First-principles data

HSE06 predicts that CsAuF2 in I4/mcm, no. 140 has a calculated least direct gap of 4.79 eV and a density of 6.11 g/cm³.
r2SCAN+rVV10 gives titanium oxydifluoride in P4mm, no. 99 a calculated least direct gap of 3.38 eV.
When CsIO3 (R3m) is measured, the band gap is 4.2 eV (powder). HSE06 predicts that cesium iodate in R3m, no. 160 has a calculated least direct gap of 4.11 eV.
Experimentally, SrTa2O6 (orthorhombic, Pnma) has a band gap of 4.4 eV. PBEsol gives strontium metatantalate in P4/mmm, no. 123 a calculated least direct gap of 2.72 eV.
HSE06 predicts that tin hypothiodiphosphate in C2/c, no. 15 has a calculated least direct gap of 2.94 eV.
Experimentally, LaOI (P4/nmm) has an optical gap of 4.82 eV (powder, diffuse reflectance edge). HSE06 predicts that lanthanum oxyiodide in P4/nmm, no. 129 has a calculated least direct gap of 4.53 eV.
HSEsol predicts that Tl2ZnSnSe4 in I-42m has a calculated least direct gap of 0.83 eV, a density of 7.16 g/cm³ and an energy above competing phases of -1 meV/atom.
Experiment gives CoCr2O4 (Fd-3m) a band gap of 2.5 eV (single crystal, 10 K, optical conductivity onset from reflectivity). PBE predicts that cochromite (cobalt chromite) has a calculated least direct gap of 0.78 eV.
When Ag2Se (P212121) is measured, the band gap is 0.2 eV (polycrystal). HSE06 predicts that silver(I) selenide in Cmcm, no. 63 has a calculated least direct gap of 1.41 eV.
HSE06 gives KVOF3 in Cmc2_1, no. 36 a calculated least direct gap of 4.27 eV.
HSEsol gives strontium zinc tungstate in C2/m, no. 12 a calculated least direct gap of 4.80 eV, a density of 7.11 g/cm³ and an energy above competing phases of -12 meV/atom.
HSEsol gives In2AlP3 in Cmc2_1, no. 36 a calculated least direct gap of 2.29 eV, a density of 4.16 g/cm³ and an energy above competing phases of 3 meV/atom.
As measured, CsAu (Pm-3m) has an optical gap of 2.6 eV (optical absorption). r2SCAN predicts that cesium auride in Cmcm, no. 63 has a calculated least direct gap of 0.46 eV and a calculated band gap with spin-orbit coupling of 0.42 eV.
HSE06 predicts that K3BiBr3Cl3 in Pc has a calculated least direct gap of 4.83 eV.
HSE06 predicts that Ba3Er2O6 in R-3c, no. 167 (remark: 4f levels left out) has a calculated least direct gap of 4.99 eV.
HSE06 gives RbNbS2 in P63/mmc a calculated least direct gap of 1.52 eV.